DFT results

Compound  Case  Functional  Aqueous decomposition free energy ΔG_pbx at 1.23 V and pH 0 [eV/atom]  Dissolved plus gaseous atom fraction on an O- and H-free basis (pH = 0, E = 1.23 V) [%]  Pilling–Bedworth ratio for the O-containing solids formed at pH 0 and 1.23 V  Lowest pH at which it is stable in water at 1.23 V  Highest pH at which it is stable in water at 1.23 V
α-Fe2O3  pH: 0, window: pH  a Pourbaix diagram (r²SCAN+U, with tabulated energies of ions and oxides)  0.15  100  0.0  2.1  14